Formula & Space group & System & experiment & Functional & Remark & Result \\
\hline
LiRhAl2 & Fm-3m, no. 225 & - & a = 5.977 Å (diffraction) & DFT (PBEsol) & - & unit cell dimension a 5.981 angstrom \\
amorphous HfO2 with 6.7×10¹⁴ OH/cm² & - & methanesulfonic acid adsorbed, slab cell with a surface area of 1.19 nm² & - & HSE06-D3(BJ)//r2SCAN+rVV10 & not checked against measurements; one patch of a glass that a learned potential made & molecular adsorption energy, E(surface + molecule) − E(surface) − E(molecule) -1.32 eV \\
V_O in amorphous In-Ga-Zn-O (In:Ga:Zn = 2:1:2 at. ratio) & - & mean over samples & - & DD-PBE0 + transition-state theory with r2SCAN prefactors & a learned potential made the glass; not checked against measurements & log10 D_eff [cm²/s] (T = 100 °C, E_F = CBM, trapping at q = 0) -23.1; log10 D_eff [cm²/s] (T = 200 °C, E_F = CBM, trapping at q = 0) -18.5; log10 D_eff [cm²/s] (T = 300 °C, E_F = CBM, trapping at q = 0) -15.4; log10 D_eff [cm²/s] (T = 400 °C, E_F = CBM, trapping at q = 0) -13.3 \\
amorphous In2O3 & - & In atom (bonded to 6 O; 2.85 Å from the defect) at interstitial H (charge -1; as a hydroxyl; nearest metals In at 2.3 Å, In at 2.6 Å, In at 2.7 Å, In at 2.8 Å and In at 3.0 Å) & - & r2SCAN meta-GGA & such values missed their lab check, which had only other elements; a learned potential made the glass; it may ionize in a larger cell; metals trap two of the electrons, and in HSE06 such forms are almost never as stable as charge +1; includes a lasting rearrangement of the glass & quadrupole coupling constant C_Q of ¹¹⁵In 325 MHz; quadrupolar asymmetry parameter η_Q 0.34 \\
NH3-promoted aqueous-phase hydrolysis of the Al-N linkage in the Al(OH)2(H2O)-NHAl(OH)2(H2O) cluster representing AlN & - & 3 additional explicit water molecules, 1 M etchant, hydrolysis & - & ωB97M-V/C-PCM//B3LYP-D4 & this method missed its lab check; the metal has fewer neighbors than in many solids, so may react far more easily than its film; the metal may hold too few waters; ωB97M-V's barriers on metals are below measured ones; forms with a further bridge, which can be much lower, were left out & Gibbs free energy barrier at 25 °C (largest rise from the reactants or any preceding minimum) 43.8 kJ mol⁻¹; log10 k (Eyring, per bond, k in s⁻¹, 25 °C, 1 M etchant) 5.1 \\
ferroelectric LiTaO3 & R3c & W on Li's site & - & G₀W₀@r2SCAN + r2SCAN relaxation energies & spin-orbit coupling matters here, and is left out; less sure for a partly filled d or f shell; an unsure finite-size correction; the host's gap is unsure; not converged with the cell's size; not checked against measurements & trap level E_t − E_v (5+/4+) 3.26 eV \\
amorphous SiO2 with 4.1×10¹⁴ OH/cm² & - & reaction O-H* + Mo(cht)(CO)3 → O-Mo(CO)3(cht·H)* (Mo(cht)(CO)3 = tricarbonyl(cycloheptatriene)molybdenum) at a full inhibitor layer of bis(dimethylamino)dimethylsilane (bound by SiMe2(NMe2)2 + H* → SiC4H12N* + C2H7N; 2.1 per nm²), slab cell with a surface area of 1.45 nm² & - & ωB97M-V//r2SCAN+rVV10 & not checked against measurements; one patch of a glass that a learned potential made; the slab has a lower form & energy of the transition state with respect to the separated reactants 0.96 eV; ΔE‡ (from the adsorbed state) 1.88 eV; inhibitor-induced shift in transition-state energy (inhibited minus uninhibited surface, each at its best site) 0.93 eV; ΔE_rxn (separated reactants → adsorbed products) 0.01 eV \\
CHC adsorbed on the Co/Si termination of CoSi2(110) & - & - & - & rev-vdW-DF2 & this method missed its lab check & E_form using CH4 gas and H2 gas as references 3.12 eV \\
wurtzite Al0.75Sc0.25N with Mg on 2.08% of the cation sites and O on 2.08% of the anion sites & - & stress-free, one quasi-random Al35Sc12MgN47O cell & - & DFT-LDA & - & low-frequency dielectric constant for E ⊥ c, clamped cell 9.39; ε_33^S (static) 12.63 \\
amorphous TiO2 with 4.1×10¹⁴ OH/cm² & - & reaction O-H* + Ru(tmm)(CO)3 → O-Ru(CO)3(tmm·H)* (Ru(tmm)(CO)3 = tricarbonyl(trimethylenemethane)ruthenium) at a full inhibitor layer of 3-hexyne (bound by hexyne + H* → C6H11*; 2.7 per nm²), less one molecule per cell,, slab cell with a surface area of 1.46 nm² & - & r2SCAN+rVV10 & one patch of a glass that a learned potential made & reacting H–C bond distance at the saddle point 1.53 angstrom; reacting Ru–O bond distance at the saddle point 2.23 angstrom; reacting O–H bond distance at the saddle point 1.13 angstrom; reacting Ru–C bond distance at the saddle point 3.33 angstrom \\
single Sn atom inserted into an organosilicate glass network (SiCOH) with a 2:3 ratio of methyl groups to Si atoms & - & charge +1, Fermi level at the gap centre, ⟨lowest-energy site⟩ averaged over the simulation cells & - & r2SCAN+rVV10 on r2SCAN geometries & not checked against measurements; the glass is a bond-switching model & solution energy with bulk tin as the reference state 2.34 eV; solution energy relative to an isolated Sn atom -1.05 eV \\
BHCl2* on Co(0001) & - & - & - & optB88-vdW//rev-vdW-DF2 & the same calculation in rev-vdW-DF2 missed its lab check on binding energies & free energy of adsorption with harmonic vibrational contributions at 200 °C and 10 Pa -0.30 eV; free energy of adsorption with harmonic vibrational contributions at 300 °C and 10 Pa -0.05 eV; free energy of adsorption with harmonic vibrational contributions at 400 °C and 10 Pa 0.21 eV \\